Crystal; Space group; Functional; Calculated E_gap [eV]; observed
Ba4Sr4Y4Al3SiO17N2F; P1; r2SCAN; 3.41; -
Al14P8Te9; P2_1; r2SCAN; 1.52; -
Zn4Ta2O9; C2/c; HSE06; 5.18; -
TcZn3In8Sn4Sb16; P-4m2; r2SCAN+rVV10; 0.00; -
potassium fluoride; F-43m; r2SCAN; 5.76; KF (phase not stated): band gap 10.8 eV (single crystal, direct)
Cs2NaYH3F3; R3m; r2SCAN; 4.52; -
HfTi2O6; C2/m; r2SCAN+rVV10; 2.90; -
ZnBe3Te4; P6_3mc; HSE06; 2.50; -
Cu4GeO4; I-4m2; HSE06; 2.04; -
BeSnP2; I-42d; r2SCAN+rVV10; 1.17; -
FeNi3Si4; R3; r2SCAN; 0.00; -
BiRhTi4Sn14O40; P-1; r2SCANh; 1.60; -
Li3In17N18; Cm; r2SCANh; 0.79; -
GdAg24InAl6F48; P1; r2SCAN; 1.42; -
CdZnSn2O6; Ibca; HSE06; 2.19; -
Rb3GdMgHfO6; C2; HSE06; 5.02; -
Ga(NH2)F2; Cc; HSE06; 6.16; -
NaNbN2; R-3m; r2SCAN; 1.32; -
NaMoSeS; P-1; HSE06; 1.25; -
Ca7H12F2; C2/m; HSE06; 2.45; -
K2Na2TlHg2VS8; P222; r2SCAN+rVV10; 1.58; -
MgCrN2; R-3m; r2SCAN; 0.00; -
NiHf31O64; Cm; HSE06; 2.65; -
barium metaniobate; P-3c1; HSE06; 5.39; BaNb2O6 (C2221): band gap 3.77 eV (powder, diffuse reflectance)
zinc(II) iodide; P3m1; HSE06; 1.86; ZnI2 (I41/acd): band gap 4.75 eV
Pb19Ti6RuO14I36; P3; HSE06; 2.23; -
Ca3PdSnO6; C2/c; HSE06; 3.62; -
IrSiAsP; P2_1; r2SCAN; 0.62; -
Ga(OH)2Cl; Cc; HSE06; 4.80; -
Be12Hf13Te12; Pmmn; HSE06; 0.00; -
Ca3Hf2O7; Cmc2_1; HSE06; 6.16; -
As4Se3S3; Cm; QSGW; 1.47; As4Se3S3 (amorphous): optical gap 2.0 eV